Simulation summary

ScAsS2 [P1] by rev-vdW-DF2 → calculated smallest direct gap 1.237 eV
MgSc2GeO6 [R3] by HISS → calculated smallest direct gap 7.312 eV
hexagonal beta-CuCNS, shear strain of +5.4% between the [0001] and [1-100] directions by HSE06 → calculated smallest direct gap 3.624 eV [lab value: CuCNS (rhombohedral beta-CuCNS, R3m): smallest direct gap 3.84 eV (film, UV-vis absorption)]
YScIn2N4 [Pmm2], -3% [001] uniaxial strain by MS1 → calculated smallest direct gap 2.115 eV
InGa4PAs4 [R3m], at 3 GPa by PBEsol → calculated smallest direct gap 0.268 eV
CdMg5S5Se [P3m1] by HSEsol → calculated smallest direct gap 3.220 eV, hole effective mass mh* harmonically averaged over directions 0.678 m_0
Hf2PtS6 [P-3m1] by HSE06+D3(BJ) → calculated smallest direct gap 2.053 eV
ordered Si0.5Ge0.5S2 [I41/a] by HSE06+D3(BJ) → calculated smallest direct gap 2.595 eV
BaSbAuTe3 [P21/m] by LDA → calculated smallest direct gap 0.346 eV
magnesium acetylide [P42/mnm] by HSE06 → calculated smallest direct gap 3.937 eV
CdPb3S3Se [Pmmm] by evGW0@r²SCAN → calculated smallest direct gap 0.681 eV
K2NaSbO4 [I-4] by PBEsol → calculated smallest direct gap 2.740 eV
tetragonal lead titanium oxide [P4mm], -3.6% strain along the [100] axis, no transverse cell relaxation by DSH → calculated smallest direct gap 3.883 eV
w-boron nitride, -0.5% (11-20) biaxial strain by HSE06 → calculated smallest direct gap 9.951 eV [lab value: BN (hexagonal (layered), P63/mmc): smallest direct gap 6.42 eV (film, 300 K, photocurrent excitation spectroscopy)]
2H-tungsten diselenide, +1.5% [11-20] uniaxial strain by HSEsol → calculated smallest direct gap 1.836 eV [lab value: unstrained WSe2 (P63/mmc): smallest direct gap 1.62 eV (300 K, piezoreflectance)]
ordered K2Se0.5Te0.5 [P4/mmm] by DD-r²SCANH → calculated smallest direct gap 3.901 eV
bct Si [I4/mmm], -0.75% uniaxial strain along [001] by HSE06 → calculated smallest direct gap 1.095 eV [lab value: unstrained Si (Fd-3m): smallest direct gap 3.5 eV (approximate value)]
KTl2InBr4 [P2/m], -2.4% (100) biaxial strain by optB88-vdW → calculated smallest direct gap 1.849 eV
3R-YCuO2, +2.4% (0001) biaxial strain by B3LYP → calculated smallest direct gap 4.651 eV
InAl2P2As [I-4m2], -3.6% strain along the [110] axis, no transverse cell relaxation by HSEsol → calculated smallest direct gap 2.335 eV
Li2CaI4 [C2/m] by DD-RSH-CAM+SOC → calculated smallest direct gap 6.091 eV
titania [C2/m] by GLLB-SC → calculated smallest direct gap 4.895 eV [lab value: TiO2 (anatase, I41/amd): smallest direct gap 3.98 eV (experiment quoted from earlier work)]
ferroelectric LN [R3c], -1% (11-20) biaxial strain by GW (G₀W₀@HSE06) → calculated smallest direct gap 5.689 eV [lab value: unstrained LiNbO3 (R3c): smallest direct gap 3.9 eV (single crystal, 298 K, direct transition)]
ordered Hf0.5Zr0.5O2 [Pmmn], shear strain of +2.25% between the [010] and [100] directions by optB88-vdW → calculated smallest direct gap 4.186 eV